Calculated properties

At the PET-OMat-S (machine-learned potential) level, CeLaCu4 [F-43m, #216] shows a shear modulus (VRH average) of 17.21 GPa, an isotropic Young's modulus in the Voigt–Reuss–Hill (VRH) scheme of 47.95 GPa, a second-order elastic constant C11 of 105.4 GPa, a second-order elastic constant C12 of 59.54 GPa, a second-order elastic constant C44 of 14.19 GPa and a VRH Poisson's ratio of 0.393.
According to SevenNet-l3i5 (machine-learned potential), Li2TaSbO6 [P4/m, #83] has a shear modulus (VRH average) of 94.10 GPa, an isotropic Young's modulus in the Voigt–Reuss–Hill (VRH) scheme of 231.9 GPa, a second-order elastic constant C11 of 230.9 GPa, a second-order elastic constant C12 of 116.3 GPa, a second-order elastic constant C13 of 48.98 GPa and a second-order elastic constant C33 of 425.0 GPa.
According to GFN1-xTB (tight binding), ScIn7N8 [C2/m, #12] has a shear modulus (VRH average) of 128.7 GPa, an isotropic Young's modulus in the Voigt–Reuss–Hill (VRH) scheme of 240.6 GPa, a VRH Poisson's ratio of -0.065, a longitudinal wave velocity of the polycrystalline aggregate of 5.290 km s⁻¹, a polycrystalline shear wave velocity of 3.854 km s⁻¹ and an elastic Debye temperature θ_D of 548.5 K.
According to PET-MAD-S 1.6 (machine-learned potential), Lu4Sb3P [Pm-3m] has a shear modulus (VRH average) of 55.64 GPa, an isotropic Young's modulus in the Voigt–Reuss–Hill (VRH) scheme of 132.9 GPa, a second-order elastic constant C11 of 183.7 GPa, a second-order elastic constant C12 of 16.90 GPa, a second-order elastic constant C44 of 42.21 GPa and a VRH Poisson's ratio of 0.194.
According to PET-OMat-S+D3(BJ) (machine-learned potential), TiSn2S3Se3 [P3m1, #156] has a shear modulus (VRH average) of 20.61 GPa, an isotropic Young's modulus in the Voigt–Reuss–Hill (VRH) scheme of 52.79 GPa, a second-order elastic constant C11 of 110.6 GPa, a second-order elastic constant C12 of 39.48 GPa, a second-order elastic constant C13 of 16.35 GPa and a second-order elastic constant C33 of 43.24 GPa.
According to EAM (force field), iron [Fm-3m, #225] has a shear modulus (VRH average) of 28.67 GPa, an isotropic Young's modulus in the Voigt–Reuss–Hill (VRH) scheme of 78.59 GPa, a second-order elastic constant C11 of 105.5 GPa, a second-order elastic constant C12 of 98.75 GPa and a second-order elastic constant C44 of 80.00 GPa. Experimentally, Fe (bcc, Im-3m) has a shear modulus of 83 GPa. Experimentally, Fe (α, Im-3m) has a Young's modulus of 210 GPa (293 K).
According to MACE-MPA-0 (machine-learned potential), Cr3SnO8 [C2/m, #12] has a shear modulus (VRH average) of 77.48 GPa and an isotropic Young's modulus in the Voigt–Reuss–Hill (VRH) scheme of 202.6 GPa.
At the DFT-PBEsol level, InAl2P2As [Imm2, #44] shows a shear modulus (VRH average) of 37.87 GPa and an isotropic Young's modulus in the Voigt–Reuss–Hill (VRH) scheme of 97.31 GPa.
At the SevenNet-l3i5 (machine-learned potential) level, InGa4As5 [I-4m2, #119] shows a shear modulus (VRH average) of 28.02 GPa, an isotropic Young's modulus in the Voigt–Reuss–Hill (VRH) scheme of 72.24 GPa, a second-order elastic constant C11 of 98.53 GPa, a second-order elastic constant C12 of 30.58 GPa, a second-order elastic constant C13 of 43.14 GPa and a second-order elastic constant C33 of 82.97 GPa.
According to DFT (LDA), copper (remark: doubtful) has a shear modulus (VRH average) of 65.77 GPa, an isotropic Young's modulus in the Voigt–Reuss–Hill (VRH) scheme of 177.7 GPa, a second-order elastic constant C11 of 243.4 GPa, a second-order elastic constant C12 of 175.9 GPa, a second-order elastic constant C44 of 102.5 GPa and a VRH Poisson's ratio of 0.351. As measured, it has a shear modulus of 48 GPa (fcc), a Young's modulus of 130 GPa (soft), a C11 of 168 GPa (single crystal, 300 K), a C12 of 122 GPa, a C44 of 75 GPa (single crystal, 300 K) and a Poisson's ratio of 0.36 (298 K).
According to PET-OMat-S (machine-learned potential), CoCu [P-6m2, #187] has a shear modulus (VRH average) of 65.13 GPa, an isotropic Young's modulus in the Voigt–Reuss–Hill (VRH) scheme of 173.4 GPa, a second-order elastic constant C11 of 289.4 GPa, a second-order elastic constant C12 of 158.7 GPa, a second-order elastic constant C13 of 88.16 GPa and a second-order elastic constant C33 of 294.5 GPa.
At the MACE-MPA-0 (machine-learned potential) level, RuPtNi6Si8 [Pm] shows a shear modulus (VRH average) of 72.44 GPa and an isotropic Young's modulus in the Voigt–Reuss–Hill (VRH) scheme of 189.9 GPa.
According to PET-MAD-S 1.6+D3(BJ) (machine-learned potential), RbYF4 [R-3m, #166] has a shear modulus (VRH average) of 27.99 GPa, an isotropic Young's modulus in the Voigt–Reuss–Hill (VRH) scheme of 72.41 GPa, a second-order elastic constant C11 of 103.2 GPa, a second-order elastic constant C12 of 54.04 GPa, a second-order elastic constant C13 of 32.02 GPa and a second-order elastic constant C33 of 89.19 GPa.
At the MEAM (force field) level, PdNi3 [C2/m, #12] shows a shear modulus (VRH average) of 74.27 GPa, an isotropic Young's modulus in the Voigt–Reuss–Hill (VRH) scheme of 196.8 GPa, a VRH Poisson's ratio of 0.325, a longitudinal wave velocity of the polycrystalline aggregate of 5.424 km s⁻¹, a polycrystalline shear wave velocity of 2.763 km s⁻¹ and an elastic Debye temperature θ_D of 402.0 K.
At the SevenNet-0 (machine-learned potential) level, wurtzite InP [P63mc] shows a shear modulus (VRH average) of 29.83 GPa, an isotropic Young's modulus in the Voigt–Reuss–Hill (VRH) scheme of 76.15 GPa, a second-order elastic constant C11 of 102.1 GPa, a second-order elastic constant C12 of 39.70 GPa, a second-order elastic constant C13 of 35.35 GPa and a second-order elastic constant C33 of 87.40 GPa. As measured, InP (F-43m) has a shear modulus of 33 GPa. As measured, InP (zincblende, F-43m) has a Young's modulus of 93.8 GPa (isotropic polycrystal average).
According to WC, zinc telluride has a shear modulus (VRH average) of 22.66 GPa, an isotropic Young's modulus in the Voigt–Reuss–Hill (VRH) scheme of 59.55 GPa, a second-order elastic constant C44 of 30.43 GPa, a polycrystalline shear wave velocity of 2.018 km s⁻¹ and an elastic Debye temperature θ_D of 219.4 K. When it is measured, the shear modulus is 23.5 GPa, the Young's modulus is 61.1 GPa, the C44 is 30.8 GPa (cubic) and the Debye temperature is 225 K (cubic, single crystal).